rMS-RPBEl run on ordered Hf₀.₅Zr₀.₅SnS₄ [No. 12] finished: volume = 24.6 Å³/atom
rVV10 run on C₅H₁₀N₁₀O₂ [No. 2], at 0.5 GPa (remark: doubtful: the cell isn't fully relaxed) finished: volume = 9.8 Å³/atom; vs experimental value: C5H10N10O2 (P-1) at ambient pressure: volume = 10.41 Å³/atom (100 K, diffraction)
EAM (force field) run on ZrNi₅Ag₂ [No. 139] finished: volume = 13.8 Å³/atom
MACE-MPA-0 (machine-learned potential) run on orthorhombic barium indate finished: volume = 17.8 Å³/atom; vs experimental value: volume = 16.97 Å³/atom (diffraction)
PBEsol run on NaLaTi2O6 [P4/mmm], +0.8% uniaxial strain along [110] finished: volume = 11.6 Å³/atom
r2SCAN run on silver aluminium sulfide [No. 38] finished: volume = 21.1 Å³/atom; vs experimental value: AgAlS2 (P3m1): volume = 18.14 Å³/atom (diffraction)
PBEsol run on Sc₄As₂SbSe [No. 10], +2.4% biaxial strain in the (001) plane finished: volume = 21.5 Å³/atom
PBEsol run on Ag₃InAl₂Se₆ [No. 122] finished: volume = 25.1 Å³/atom